HSE06 gives AgMg2InSe4 (I-42m) a theoretical energy band gap of 2.2 eV.
r2SCAN+rVV10 gives ScZr2In (P4/mmm) a theoretical energy band gap of 0.0 eV.
r2SCAN+rVV10 predicts that Sn4As3 (R-3m) has a theoretical energy band gap of 0.0 eV. In the lab, it shows a band gap of 0 eV (laitakarite type, a metal, no gap).
HSE06 predicts that MoN2 (P-6m2) has a theoretical energy band gap of 1.2 eV.
HSE06 gives SrZnOSe (P63mc) a theoretical energy band gap of 3.3 eV.
DD-RSH-CAM predicts that karrooite (MgTi2O5) (Cmcm) has a theoretical energy band gap of 5.9 eV. Experimentally, it has a band gap of 3.4 eV (pseudobrookite).
HSE06 predicts that BaAl2O4 (P6322) has a theoretical energy band gap of 5.6 eV. Measurements on BaAl2O4 (P63) find a band gap of 5.8 eV (approximate).
r²SCAN gives Sc5Bi4Te (I4/m) a theoretical energy band gap of 0.0 eV.
r2SCAN+U predicts that SrMn2O(PO4)2 (C2) has a theoretical energy band gap of 1.7 eV.
HSE06 gives LiBiSiO4 (Pnma) a theoretical energy band gap of 4.7 eV.
r²SCAN gives Ni5SnAs2 (I4/mmm) a theoretical energy band gap of 0.0 eV.
HSE06 predicts that Li2MgCdP2 (I-42d) has a theoretical energy band gap of 2.1 eV.
G0W0 with spin-orbit coupling predicts that Cs2Te2 (Pbam) has a theoretical energy band gap of 2.5 eV.
r²SCAN predicts that LiY4Ni3 (I4/mmm) has a theoretical energy band gap of 0.0 eV.
DD-RSH-CAM with spin-orbit coupling gives Hg3BeTe4 (P-43m) a theoretical energy band gap of 0.8 eV.
evGW0 predicts that zinc blende BeTe has a theoretical energy band gap of 3.3 eV. As measured, it has a band gap of 2.8 eV (zinc blende, 300 K, indirect, optical reflection).
r²SCAN predicts that CoInF6 (R-3) has a theoretical energy band gap of 1.1 eV.
HSE06 predicts that TiSi2O6 (C2/c) has a theoretical energy band gap of 5.2 eV.
HSE06 gives ScIn2S4 (Imma) a theoretical energy band gap of 0.0 eV.
HSE06 gives SrV2O6 (Pbcn) a theoretical energy band gap of 3.4 eV.
PBEsol predicts that Ti8C4N3 (C2/m) has a theoretical energy band gap of 0.0 eV.
HSE06 gives GeO (P212121) a theoretical energy band gap of 1.6 eV.
r²SCAN gives CaPbTe2 (P4/mmm) a theoretical energy band gap of 1.3 eV.
r2SCAN+rVV10 gives orthorhombic MgGeN2 (Pna21) a theoretical energy band gap of 3.3 eV. When MgGeN2 (Pna21) is measured, the band gap is 4.28 eV (film, optical transmittance).
HSE06 gives MgIn2GeN4 (Pmn21) a theoretical energy band gap of 2.2 eV.
HSE06 predicts that K3EuV2O8 (P21/m) has a theoretical energy band gap of 3.2 eV.
DD-r2SCANH with spin-orbit coupling predicts that Ba5As2O2 (P4/mmm) has a theoretical energy band gap of 1.3 eV.
PBE0 predicts that t-ZrO2 has a theoretical energy band gap of 6.5 eV. In experiments on it, the band gap is 5.8 eV (tetragonal).
r²SCAN gives BaBeSiO4 (Cm) a theoretical energy band gap of 5.2 eV.
evGW0 gives ScAl3N4 (Cm) a theoretical energy band gap of 5.6 eV.
HSE06 gives Hg3SeS2 (Cc) a theoretical energy band gap of 0.1 eV.
DD-RSH-CAM with spin-orbit coupling gives YAlSe3 (Pm) a theoretical energy band gap of 2.9 eV.